Calculated properties

| formula | symmetry | case | functional | calculated band-gap energy [eV] | experiment |
|---|---|---|---|---|---|
| RuCu2 | No. 164 | cell parameters taken from NiCu2 | LAK | 0.0 | - |
| Tl2VSCl5 | I4mm | +3% biaxial strain in the (001) plane | HSE12 | 2.5 | - |
| BaSrTl4S4 | No. 10 | - | HSE06 | 2.1 | - |
| Li2RuO3 | No. 12 | 50% unlike-species pairs, C2 ordering | PBEsol+DMFT | 0.0 | Li2RuO3 (monoclinic dimerized honeycomb (valence bond crystal), P21/m): band gap = 0.11 eV (single crystal, 300 K, infrared reflectance with Tauc-Lorentz fit) |